When Au8Mo (#139) is calculated with vdW-DF-cx, the density of states within about 0.2 eV of the Fermi level is 0.768 states/eV per atom, the spin polarisation near the Fermi level is 6.05 % and the largest spin moment on one atom is 1.357 μB.
We ran LDA on ScPbSe3 (Cmc21) and found that its density of states within about 0.2 eV of the Fermi level is 0.402 states/eV per atom.
We ran rev-vdW-DF2 on GaZnLa (#44) and found that its density of states within about 0.2 eV of the Fermi level is 0.609 states/eV per atom.
When Ga2CuAuLa (#129) (+1% biaxial strain in the (001) plane, other dimensions held) is calculated with OFR2, the density of states within about 0.2 eV of the Fermi level is 0.575 states/eV per atom.
When Ce2Ni4InSi3 (P-4m2) is calculated with r2SCAN, the density of states within about 0.2 eV of the Fermi level is 0.947 states/eV per atom.
We ran HSE06 on AuAgIr8 (#10) and found that its density of states within about 0.2 eV of the Fermi level is 0.745 states/eV per atom, its shear modulus (Hill average) is 141.1 GPa, its Young's modulus (Hill average) is 367.0 GPa, its Poisson's ratio (Hill average) is 0.300, its longitudinal speed of sound in a polycrystal is 4.849 km/s and its transverse speed of sound in a polycrystal is 2.592 km/s.
When Cr2V2C3 (#12) (+1.5% biaxial strain in the (001) plane, other dimensions held) is calculated with TM, the density of states within about 0.2 eV of the Fermi level is 0.688 states/eV per atom.
We ran HSE06 on AlB2-type CrB2 (P6/mmm) (+2% biaxial strain in the (0001) plane, other dimensions held) and found that its density of states within about 0.2 eV of the Fermi level is 0.179 states/eV per atom, its spin polarisation near the Fermi level is 4.79 % and its largest spin moment on one atom is 2.535 μB. Measurements on unstrained CrB2 (hexagonal C32 (AlB2-type), P6/mmm) find an ordered moment of 0.5 μB (single crystal, for Cr, neutron scattering).